DFT results

| Crystal | Space group | System | Functional | Result | experiment |
|---|---|---|---|---|---|
| AuLa2As4 | Pm, no. 6 | - | DFT (r2SCAN) | compression modulus 75 GPa | - |
| ZnSO4 | P212121, no. 19 | - | hybrid DFT (HSE06) | heat of formation -1.5 eV atom⁻¹ | ZnSO4 (Pnma): formation enthalpy = -978.55 kJ/mol (298 K) |
| AgSbO3 | F-43m, no. 216 | - | DFT (r2SCAN) | average volume per atom 14 Å³ per atom | AgSbO3 (Fd-3m): volume = 13.44 Å³/atom (298 K, diffraction) |
| GdNaI4 | P2/m, no. 10 | - | DFT (r2SCAN) | largest local moment 7.00 Bohr magnetons; saturation magnetic polarisation J_s 0.00 T; energy advantage of parallel spin alignment over the best alternative arrangement -0.7 meV per magnetic atom | - |
| half-Heusler YPdSb | F-43m | (210) surface | r2SCAN+rVV10 | surface energy 1.5 J m⁻² | - |
| BaCrO4 | I41/a | - | DFT (r2SCAN) | magnetic moment 0.0 μ_B/atom | - |
| AlSc4N3 | P63/mmc, no. 194 | - | DFT (r2SCAN) | elastic shear modulus 112 GPa; Young's modulus of elasticity 267 GPa | - |
| ScHo3S6 | Ia-3, no. 206 | - | DFT (r2SCAN) | theoretical density 5.04 g/cm^3; energy above the convex hull of competing phases 11 meV/atom | - |